{"formula": "Sr₂Au₄AgSn₃", "sg": "P4̄m2", "case": "ε_biax = +2% in the (001) plane, all other strains zero", "xc": "PBEsol", "density of states within about 0.2 eV of the Fermi energy [states/eV per atom]": 0.370, "E(ε) − E(0) [meV atom⁻¹]": 8.542, "average in-plane normal stress (+ tensile, − compressive) [GPa]": 2.712}
{"formula": "C₄H₁₂I₄N₂", "sg": "P1̄", "xc": "PBEsol", "volume [Å^3/atom]": 14.6, "experiment": "volume 14.31 Å³/atom (85 K, diffraction)"}